DFT results

Compound	Space group	Case	lab value	Functional	Remark	Volume [Å³ per atom]
HfNb4N5	Immm, No. 71	-	-	GGA-PBEsol	-	10.7
ordered Si0.5Ge2.5N4	Pm, No. 6	-	-	DFT-LDA	-	11.9
θ-Al2O3	C2/m	-	volume = 9.37 Å³/atom (diffraction)	PET-OMAD-S (machine-learned potential)	-	9.4
Li7TaS6	R3	-	-	MACE-MPA-0 (machine-learned potential)	-	17.7
CoFe	P-6m2, No. 187	-	CoFe (Pm-3m): volume = 11.66 Å³/atom (diffraction)	MACE-MPA-0 (machine-learned potential)	-	11.6
Pt4Ni4Ge3Ti5	Pm	-	-	GGA-PBEsol	-	14.0
RbKRhF6	F-43m	-0.75% uniaxial strain along [001]	-	GGA-PBEsol	-	16.4
ordered AlSe0.75S0.25	P3m1, No. 156	-	-	DFT-LDA	-	23.3
Ge6O	P-31m, No. 162	-	-	PET-OMat-S (machine-learned potential)	-	17.9
titanium nitride (TiN)	I4/mmm, No. 139	-	TiN (Fm-3m): volume = 9.49 Å³/atom (diffraction)	PBE+D3(BJ)	-	11.1
ZrTi3Si2Ge2	Pmm2, No. 25	-	-	BLYP	-	17.5
HfV2TiSi8	Cm, No. 8	-	-	SevenNet-0 (machine-learned potential)	doubtful: it relaxed to a cell whose proportions differ from the given one's by over 8%	14.2